{"compound": "LuCd4O(BO3)3", "space_group": "Cm", "method": "r²SCAN", "atomic volume [Å^3/atom]": 11.8, "lab value": "volume 11.77 Å³/atom (293 K, diffraction)"}
{"compound": "Ru2VGe", "space_group": "Fm-3m", "method": "r²SCAN", "atomic volume [Å^3/atom]": 13.5}
{"compound": "L21 Ni2MnIn", "method": "rVV10", "atomic volume [Å^3/atom]": 14.1, "lab value": "volume 14.01 Å³/atom (diffraction)"}
{"compound": "AlBr3", "space_group": "P21/c", "method": "revPBE+D3", "atomic volume [Å^3/atom]": 31.9, "lab value": "volume 34.16 Å³/atom (293 K, diffraction)"}
{"compound": "hcp Hf", "space_group": "P63/mmc", "method": "r2SCAN+rVV10", "atomic volume [Å^3/atom]": 22.1, "lab value": "volume 22.38 Å³/atom (diffraction)"}
{"compound": "rock-salt SrSe", "space_group": "Fm-3m", "system": "on the r2SCAN+rVV10 structure", "method": "AFQMC", "remark": "in a supercell of 8 atoms, carried to the infinite crystal by the RPA", "atomic volume [Å^3/atom]": 30.3, "lab value": "volume 30.23 Å³/atom (diffraction)"}
{"compound": "GdPd", "space_group": "Cmcm", "method": "MACE-MPA-0 (a learned potential that was trained on PBE), at its own relaxed structure and not DFT's", "atomic volume [Å^3/atom]": 23.5, "lab value": "volume 22.41 Å³/atom (diffraction)"}
{"compound": "type-I clathrate K4Si23", "method": "revTPSS", "atomic volume [Å^3/atom]": 20.0, "lab value": "volume 20.24 Å³/atom (diffraction)"}
{"compound": "dhcp La", "method": "HSE06+D3", "atomic volume [Å^3/atom]": 33.8, "lab value": "volume 37.42 Å³/atom (diffraction)"}
{"compound": "zinc-blende CdS", "space_group": "F-43m", "method": "HSE", "atomic volume [Å^3/atom]": 25.5, "lab value": "volume 24.81 Å³/atom (diffraction)"}
{"compound": "anti-CdI2-type Ta2C", "method": "rVV10", "atomic volume [Å^3/atom]": 14.2, "lab value": "volume 13.77 Å³/atom (293 K, diffraction)"}
{"compound": "FeGa3", "space_group": "P42/mnm", "method": "vdW-DF2", "atomic volume [Å^3/atom]": 17.9, "lab value": "volume 16.12 Å³/atom (diffraction)"}
{"compound": "orthorhombic CrB", "method": "rev-vdW-DF2", "atomic volume [Å^3/atom]": 8.3, "lab value": "volume 8.50 Å³/atom (diffraction)"}
{"compound": "NbFeSb", "space_group": "F-43m", "method": "BEEF-vdW", "atomic volume [Å^3/atom]": 17.8}
{"compound": "phenacite-type Ge3N4", "method": "GGA-PBE", "atomic volume [Å^3/atom]": 12.7}
{"compound": "phenacite-type Li2MoO4", "method": "SCAN", "atomic volume [Å^3/atom]": 13.3, "lab value": "volume 13.49 Å³/atom (150 K, diffraction)"}